Simulation summary

FePt (space group R-3m, #166) (-3% biaxial strain in the (0001) plane, other dimensions held) was studied in MEAM (force field) (remark: not the ground state), where its elastic strain energy equals 45.49 meV atom⁻¹ and its avg. in-plane stress (+ = tension) equals -19.69 GPa.

Within PBE+D3(BJ), PtTaAs2Br2 (space group Pm, #6) (-0.5% uniaxial strain along [010]) is found to have a volume per atom of 22.2 Å³ per atom.

CoRu (space group R-3m) (on the lattice of CoFe) was studied in GGA-PBEsol, where its average nearest-neighbor distance ⟨dNN⟩ equals 2.473 angstrom and its average Ru-site bond length (12 nearest neighbors) equals 2.477 angstrom.

cubic perovskite NbNaO3 was studied in HSE06@PBE, where its calculated lowest direct band-gap energy E_dir equals 4.350 eV. When NbNaO3 (Pbcm) is measured, the smallest direct gap is 4.45 eV (295 K, spectroscopic ellipsometry).

Within GGA-PBE, Co7Cu (space group P4/mmm, #123) (-0.5% biaxial strain in the (001) plane) is found to have a volume per atom of 11.0 Å³ per atom.

Within WC, NiPt2Co (space group I-4m2, #119) is found to have a density of states within about 0.2 eV of the Fermi energy of 1.179 states/eV per atom, an average electron speed at the Fermi level of 2.900 10⁵ m/s, an electron spin polarization in an energy window around EF of -56.81 % and a maximum spin magnetic moment on a single atom of 1.841 μB.

PtHfSe4 (space group C2/m, #12) (+2% biaxial strain in the (100) plane) was studied in r2SCAN+rVV10, where its unit-cell edge length b equals 3.802 angstrom, its lattice parameter c equals 6.328 angstrom, its calculated density equals 7.820 g/cm3, its average nearest-neighbor distance ⟨dNN⟩ equals 2.577 angstrom, its shortest Se–X distance (X in the first shell) equals 2.555 angstrom and its largest Se–ligand distance in the first coordination shell equals 2.684 angstrom.

Ti3ZrSe8 (space group Cmmm, #65) was studied in MACE-MPA-0 (machine-learned potential), where its volume per atom equals 24.4 Å³ per atom.

Within GGA-PBEsol, rutile-type RhO2 (+1.5% uniaxial strain along [110]) is found to have a density of states within about 0.2 eV of the Fermi energy of 0.607 states/eV per atom, an elastic strain energy of 2.761 meV atom⁻¹ and a σ (uniaxial, tension positive) of 6.012 GPa.

NiTa2O6 (space group P-1) was studied in r²SCAN (remark: doubtful), where its average electron effective mass equals 2.78 m0.

Within PET-OMat-S (machine-learned potential), AlCuSiSe4 (space group I-4, #82) (+3% biaxial strain in the (001) plane) is found to have a wavenumber of the lowest-lying optical phonon at the Brillouin zone centre (negative if imaginary) of 67.71 cm⁻¹.

Cd2EuNa (space group P4/mmm, #123) (on the lattice of NaEuTl2) was studied in GGA-PBE (remark: doubtful), where its average electron speed at the Fermi level equals 3.377 10⁵ m/s and its electron spin polarization in an energy window around EF equals 10.13 %.

TiAl3C3 (space group P63/mmc) was studied in GGA-PBEsol, where its formation energy equals -0.29 eV per atom.

An isolated sheet of As4Se3S3 (+2% uniaxial strain along a shortest lattice vector) was studied in HSE (remark: doubtful), where its E_vac − E_CBM equals 3.35 eV.

SnGe2Si3N8 (space group Pm, #6) (+1% uniaxial strain along [001]) was studied in GGA-PBE, where its lattice parameter a equals 7.920 angstrom, its unit-cell edge length b equals 3.065 angstrom, its lattice parameter c equals 8.150 angstrom, its calculated density equals 4.448 g/cm3, its average nearest-neighbor distance ⟨dNN⟩ equals 1.790 angstrom and its shortest Ge–X distance (X in the first shell) equals 1.828 angstrom.

InNbO4 (space group Cmmm) was studied in PET-OMat-S (machine-learned potential), where its volume per atom equals 12.9 Å³ per atom. In experiments on InNbO4 (P2/c), the volume is 11.96 Å³/atom (diffraction).

Cd4S3Se (space group R3m) (+2% biaxial strain in the (0001) plane) was studied in Stillinger-Weber (force field), where its volume per atom equals 26.3 Å³ per atom.

Se (space group P3121, #152) (+3% biaxial strain in the (0001) plane, other dimensions held) was studied in PBE+D3(BJ), where its wavenumber of the lowest-lying optical phonon at the Brillouin zone centre (negative if imaginary) equals 113.5 cm⁻¹.

Within PBE+D4, LiCs2SbI6 (space group Fm-3m, #225) (+0.75% biaxial strain in the (001) plane) (remark: doubtful) is found to have a hole effective mass mh* harmonically averaged over directions of 0.906 m0.

InFe3 (space group Pm-3m, #221) was studied in GGA-PBE, where its calculated density equals 8.473 g/cm3, its average nearest-neighbor distance ⟨dNN⟩ equals 2.695 angstrom, its lattice parameter a equals 3.811 angstrom and its average Fe-site bond length (12 nearest neighbors) equals 2.695 angstrom.

Within r²SCAN, Ta2NbC3 (space group P-3m1, #164) is found to have a density of states within about 0.2 eV of the Fermi energy of 0.313 states/eV per atom.

Cd3MgO4 (space group P3m1, #156) was studied in LDA, where its formation energy equals -1.62 eV per atom.

Co4InBi (space group P-6m2) (at 3 GPa) was studied in SCAN (remark: doubtful: the run may have ended in a false, metastable or unconverged electronic or spin state), where its net magnetization equals 0.83 μB/atom.

Within GGA-PBE, skutterudite Fe4DyP12 is found to have a lattice parameter a of 7.777 angstrom. In the lab, it shows a = 7.789 Å (filled skutterudite).